Relaxed structures from a DFT study of Mn on Si's site in Si2ON2 (Cmc21)

They can include metastable forms and reference structures, such as a clean host or a free molecule. Learned potentials proposed many of the starting structures, and made any amorphous part.

A periodic cell (MnN32O16Si31, charge +3), relaxed in DD-RSH-CAM with forces of up to 0.11 eV/Å left:
80
Lattice="8.8846 -5.5009 0 -8.8846 -5.5009 0 0 -5.5009 -9.712" pbc="T T T"
Si -2.954 -12.883 -9.677
Si -1.56 -10.189 -9.678
O 4.491 -12.674 -9.599
Si 7.139 -10.115 -9.641
O -4.532 -12.514 -9.517
O 0.015 -9.945 -9.478
O -0.245 -15.163 -9.265
N 1.982 -11.716 -8.957
N 2.491 -8.985 -8.963
N 1.855 -6.303 -8.975
N 2.538 -14.363 -8.916
N -2.006 -11.671 -8.925
N 6.871 -11.65 -8.922
N -2.426 -8.914 -8.935
N 6.177 -8.9 -8.929
Si -1.57 -11.834 -7.269
Si 1.563 -11.846 -7.287
Si -2.815 -9.084 -7.281
Si 2.85 -9.101 -7.276
Si -1.604 -6.295 -7.279
Si -5.958 -9.076 -7.209
Si 5.943 -9.04 -7.244
Si 1.539 -6.351 -7.218
O 0.001 -12.139 -7.094
O -4.401 -9.365 -7.097
O -0.026 -6.586 -7.075
O 4.397 -9.35 -6.954
N -2.471 -13.067 -6.488
N 2.482 -13.09 -6.521
N -6.88 -10.348 -6.544
N -1.936 -10.326 -6.5
N 1.94 -10.346 -6.538
N 6.883 -10.303 -6.521
N -2.461 -7.575 -6.506
N 2.46 -7.592 -6.531
Si 1.574 -10.19 -4.878
Si -2.919 -7.499 -4.884
Si -6.018 -7.45 -4.868
Si 2.911 -7.441 -4.885
Si 1.606 -4.718 -4.871
Si -1.542 -4.59 -4.909
Si -1.539 -10.173 -4.84
Si 6.046 -7.397 -4.828
O 0.023 -4.505 -4.664
O 0.026 -9.877 -4.598
O 4.468 -7.167 -4.614
O -4.447 -7.141 -4.614
N -1.931 -11.658 -4.053
N 1.949 -11.715 -4.138
N -6.413 -8.951 -4.117
N 2.523 -8.952 -4.131
N -2.444 -8.909 -4.068
N 6.477 -8.909 -4.074
N 2.005 -6.205 -4.115
N -2.021 -6.147 -4.072
Si 3.023 -9.011 -2.523
Si -7.283 -6.419 -2.509
Si 1.563 -6.364 -2.473
Si 2.86 -3.643 -2.461
Si -2.891 -9.055 -2.406
Si 7.331 -6.247 -2.386
Si -2.752 -3.538 -2.405
O -0.017 -6.672 -2.326
Si -1.575 -6.337 -2.329
O -4.459 -9.348 -2.227
O 4.546 -9.302 -2.206
O 0.059 -11.843 -2.114
N 2.239 -10.418 -1.751
N -6.456 -7.646 -1.688
N 2.446 -7.634 -1.682
N 1.961 -4.886 -1.682
N -2.019 -10.288 -1.614
N 6.544 -7.569 -1.641
N -2.53 -7.549 -1.633
N -1.925 -4.826 -1.644
Mn 1.321 -10.137 -0.15
Si 2.933 -7.354 -0.052
Si 1.567 -4.726 -0.015
Si 2.873 -2.038 -0.044
Si -2.806 -1.931 0
